First-principles data

formula  symmetry  system  observed  theory  remark  result
ScPt2In  P4/mmm  (110) surface, 21.9 Å film  -  SCAN+rVV10  doubtful: it includes the strain energy of another functional's geometry  E_surf 1.1 J/m²
RhPtCu₂  P4/mmm, No. 123  gallium replacing platinum, 1-in-8 replacement  -  LDA  -  density of states N(E) averaged over approximately E_F ± 0.4 eV 1.258 states/eV per atom
Fe2MnGeN  I4/mcm  -  -  PBEsol  not the ground state  DOS spin polarization near E_F 25.53 %; Hill-averaged shear modulus G_H 108.2 GPa; E_Hill 282.6 GPa; C11 440.1 GPa; C12 181.7 GPa; C13 147.4 GPa
ZrWO₄  I4₁/amd, No. 141  neutral interstitial neon atom, 24-site supercell  -  r2SCAN+SOC  -  density of states N(E) averaged over approximately E_F ± 0.4 eV 0.599 states/eV per atom
(101) L10 VPt surface  -  15.4 Å slab  -  PBEsol  -  density of states N(E) averaged over approximately E_F ± 0.2 eV 0.916 states/eV per atom
δ′-niobium(III) nitride  -  -  volume = 10.55 Å³/atom (diffraction)  HSE06  -  V/N 11 Å³/atom
GaO  -  (110) film, about 9 Å thick, with In for the outermost Ga  -  PBEsol  doubtful: a missing or small moment may come from starting with too little spin, or none  density of states N(E) averaged over approximately E_F ± 0.2 eV 0.353 states/eV per atom
Se₈TeO₃  C2, No. 5  -  -  r2SCAN+rVV10  -  formation energy from the elements -0.1 eV per atom
Ca₄GeS₅  I4, No. 79  -  -  r2SCAN  -  a 8.971 Å; unit-cell edge length c 5.690 Å; mass density 2.852 g/cc; average nearest-neighbor distance 2.739 Å; smallest interatomic separation 2.397 Å
Na₂LiTaS₄  P4̄2m, No. 111  neutral tantalum-on-lithium antisite defect, relative to the pure elements, supercell of 32 atoms  -  SevenNet-0 (machine-learned potential)  -  defect formation energy 1.6 eV
Ti3GaN2  P63/mmc  -  -  HSEsol  -  density of states N(E) averaged over approximately E_F ± 0.4 eV 0.388 states/eV per atom
(110) TiPd surface  P4/mmm, No. 123  21.7 Å slab  -  rev-vdW-DF2  -  work function φ 4.3 eV
(112̄0) TaVB₄ surface  P6/mmm, No. 191  4.6 Å slab  -  optPBE-vdW  -  density of states N(E) averaged over approximately E_F ± 0.2 eV 0.454 states/eV per atom
ordered In₀.₅Ga₀.₅As  Pmm2, No. 25  -  In0.5Ga0.5As (alloy, F-43m): band gap = 0.72 eV (polycrystal, 300 K, direct, n = 5e16 to 2.5e18 cm-3, photoconductivity)  evGW0@r2SCAN  -  theoretical largest E_g near the Fermi energy 0.691 eV; theoretical highest occupied to lowest unoccupied eigenvalue gap 0.691 eV
TiAl₂  Pmmn, No. 59  neutral interstitial hydrogen atom, Al-rich environment, 24 atoms per supercell  -  MACE-MPA-0 (machine-learned potential)  -  defect formation energy -0.6 eV
SrScIn  -  (100) film, roughly 7 angstroms thick, using the ordered phase's crystallographic axes, outermost indium atoms replaced by magnesium  -  TM  -  work function φ 3.0 eV
Pt₃PdSe₈  -  sheet  -  HSE06  -  a 7.375 Å; geometric thickness (center to center of the outermost atoms) 2.613 Å
Pt₅PbSi  P4/mmm, No. 123  neutral lead self-interstitial, 28-site supercell  -  PBEsol  -  density of states N(E) averaged over approximately E_F ± 0.4 eV 0.360 states/eV per atom
SrMgPdZn  R3m, No. 160  neutral magnesium vacancy defect, 32-site supercell  -  PBEsol  -  density of states N(E) averaged over approximately E_F ± 0.4 eV 0.465 states/eV per atom
(101) Ir₂Rh surface  I4/mmm, No. 139  10.5 Å slab  -  MS0  -  work function φ 5.1 eV
(110) half-Heusler ZrPdGe surface  -  4.3 Å slab  -  HSE06  -  valence band maximum below the vacuum level 4.2 eV
(010) PbCdOCl₂ surface  P2₁/c, No. 14  6.0 Å slab  -  SevenNet-0 (machine-learned potential)  -  E_surf 0.1 J/m²
(010) YbH₂O₂Cl surface  P2₁/m, No. 11  7.0 Å slab  -  r2SCAN  4f levels left out  CBM depth below vacuum 2.2 eV
Na₂MgZrSe₄  P2/m, No. 10  neutral magnesium self-interstitial, relative to the pure elements, supercell of 32 atoms  -  r2SCAN  -  defect formation energy 0.9 eV